DFT results

L12 InAg3; DFT-LDA (remark: without LO-TO splitting); highest Γ-point phonon frequency 166 cm-1
BiAgNa2 (Cmcm, No. 63); SevenNet-0 (machine-learned potential) (remark: without LO-TO splitting); highest Γ-point phonon frequency 169 cm-1
Al2B (P-3m1, No. 164); HISS (remark: without LO-TO splitting); highest Γ-point phonon frequency 1109 cm-1
ZrAuCu4 (F-43m), -1.6% biaxial strain in the (111) plane; PET-MAD-S 1.6 (machine-learned potential) (remark: without LO-TO splitting); highest Γ-point phonon frequency 353 cm-1
BiLi2SbO4 (P2/m, No. 10); r2SCAN+D3(BJ) (remark: without LO-TO splitting); highest Γ-point phonon frequency 450 cm-1
rhombohedral Ni3C, biaxial ε∥ = -1%, (10-10) plane; GGA-PBEsol (remark: without LO-TO splitting); highest Γ-point phonon frequency 717 cm-1
ZnCd2PbSe4 (Pm, No. 6), biaxial ε∥ = +2.4%, (001) plane; r2SCAN meta-GGA (remark: without LO-TO splitting); highest Γ-point phonon frequency 214 cm-1
CsAuSe3 (C2/c), +1.2% shear strain between [001] and [010]; GGA-PBEsol (remark: without LO-TO splitting); highest Γ-point phonon frequency 236 cm-1; vs experimental value: unstrained CsAuSe3 (C2/c): highest zone-centre phonon = 243 cm⁻¹ (powder, far-IR absorption)
Cu3RhHf2 (P4mm, No. 99), P = 16 GPa; r2SCAN meta-GGA (remark: without LO-TO splitting); highest Γ-point phonon frequency 236 cm-1
In6P2As3Sb (P-4m2, No. 115); DFT-LDA (remark: without LO-TO splitting); highest Γ-point phonon frequency 312 cm-1
Rh5Ag2 (I4/mmm, No. 139); r2SCAN meta-GGA (remark: without LO-TO splitting); highest Γ-point phonon frequency 233 cm-1
GaCuPdBa (R3m, No. 160), (0001) biaxial strain, ε∥ = +3%, ε⊥ = 0; r2SCAN meta-GGA (remark: without LO-TO splitting); highest Γ-point phonon frequency 167 cm-1